Calculated properties

According to HSE, SnPb4S4Te (I4mm) (uniaxial strain ε = +0.5% along [100]) has a theoretical band gap of 0.85 eV.
At the HSE level, InScYN3 (Imm2) shows a theoretical band gap of 2.27 eV.
According to evGW0@r2SCAN, Bi6O8S (R-3) has a theoretical smallest direct gap of 3.203 eV and a median energy of the optical transitions of 6.096 eV.
At the r2SCAN+D3(BJ) level, SrHOF (P6_3mc) shows an electron effective mass of 0.51 electron masses.
At the v2-sregTM level, ZrSn3S3Se5 (P3m1) shows a theoretical band gap of 0.82 eV.
According to HLE16, half-Heusler NiTiGe has a birefringence (extraordinary less ordinary index) of 0.000.
At the HISS level, Ag3Mn3VS8 (R-3m) (+1.5% biaxial strain in the (0001) plane) shows a magnetic moment of 0.87 μB per atom.
At the GGA-PBEsol level, Al3InP4 (Amm2) shows a hole mass (harmonic mean over directions) of 0.297 m_e.
According to r²SCAN, rock-salt GaAs (Fm-3m) has a density of 6.344 g/cm³, a mean distance to the nearest neighbour of 2.665 Å, a lattice constant a of 5.330 Å and a mean distance from the As site to its 6 nearest neighbours of 2.665 Å. In experiments on GaAs (cubic, F-43m), the density is 5.32 g/cm³ (298 K).
According to HSE, CuAu3Re (C2/c) ((100)-plane biaxial strain: -3%, cell clamped out of plane) has a magnetic moment of 0.50 μB per atom.
At the vdW-DF2 level, Pb5Sn2Si (Pmm2) shows a density of states within about 0.2 eV of the Fermi level of 0.325 states/eV per atom.
According to SevenNet-0 (machine-learned potential), CdAuAgO2 (C2/c) has a formation energy of -0.42 eV per atom.
According to LDA, Cd2SnFe3 (P4/mmm) (remark: doubtful: it relaxed to a cell whose proportions differ from the given one's by over 8%) has a volume of 14.5 Å³ per atom.
According to r²SCAN, NiCo2Fe5 (I4/mmm) has a density of states within about 0.4 eV of the Fermi level of 0.588 states/eV per atom, a spin polarisation near the Fermi level of -56.09 % and a largest spin moment on one atom of 2.931 μB.
At the LDA level, PtW3 (Pm-3n) shows a density of states within about 0.2 eV of the Fermi level of 0.919 states/eV per atom.
At the GGA-PBEsol level, AlNi2PtSc4 (R-3m) (-1% (0001) biaxial strain) shows a volume of 16.6 Å³ per atom.
According to PBEsol+DMFT, grattarolaite (Fe3PO7) (R3m) (remark: not the ground state) has a largest lasting moment of a d shell in the paramagnet of 4.712 μB and a largest instantaneous moment of a d shell of 4.738 μB.
At the GGA-PBEsol level, BiCu3S4 (I-42m) shows a formation energy of -0.25 eV per atom.
According to revTPSS, alpha-NbO2 (I4_1/a) (+1% (001) biaxial strain) has a theoretical smallest direct gap of 0.502 eV.
According to r²SCAN, Bi2CaO6 (P-31m) has a hole mass (harmonic mean over directions) of 3.598 m_e.
According to HSE, ScY3O6 (R-3) (+1.5% (10-10) biaxial strain) has a theoretical band gap of 6.05 eV.
According to MACE-MPA-0 (machine-learned potential), ZnAl5Ag12 (P-62m) has a lowest optical phonon at the zone centre (negative if imaginary) of 61.88 cm⁻¹.
According to HSE, NpN2 (Fm-3m) has a volume of 11.8 Å³ per atom. When it is measured, the volume is 12.57 Å³/atom (298 K, diffraction).
At the HSE level, TaNi2YO6 (R3) shows a density of 7.011 g/cm³, a mean distance to the nearest neighbour of 2.010 Å, a lattice constant a of 5.260 Å, a lattice constant c of 14.33 Å and a mean distance from the Y site to its 6 nearest neighbours of 2.267 Å.
According to GGA-PBEsol, GaZr2B (R-3m) has an elastic Debye temperature of 395.3 K.
According to GGA-PBEsol, Cd5Zn3Rb2P2As4 (Fmm2) has a formation energy of -0.20 eV per atom.
According to SevenNet-l3i5 (machine-learned potential), ZrNi2Si (P63/mmc) has a volume of 14.0 Å³ per atom.
At the GGA-PBEsol level, MoTaBa2O6 (Fm-3m) (pressurized to 10 GPa) shows a lattice constant a of 7.967 Å, a density of 8.506 g/cm³, a mean distance to the nearest neighbour of 2.155 Å and a mean distance from the Ta site to its 6 nearest neighbours of 1.988 Å.
According to vdW-DF3-opt2, Al2NiRu2 (I4mm) (uniaxial strain ε = +1.2% along [001]) has a density of states within about 0.2 eV of the Fermi level of 1.104 states/eV per atom.
At the r2SCAN+D3(BJ) level, AuAgS (Ima2) (P1 ordering, 50% unlike pairs) shows a density of 8.385 g/cm³, a mean distance to the nearest neighbour of 2.384 Å, a lattice constant a of 8.096 Å, a lattice constant b of 8.021 Å and a lattice constant c of 8.219 Å. In experiments on AuAgS (petrovskaite), the density is 9.44 g/cm³ (X-ray density).
At the SevenNet-0+D3(BJ) (machine-learned potential) level, Al5AsSb4 (I-4) (remark: without LO-TO splitting) shows a highest zone-center phonon of 304 cm⁻¹.
At the MS0 level, FeS6F2 (P-1) (NM calculation) shows a theoretical band gap of 1.57 eV.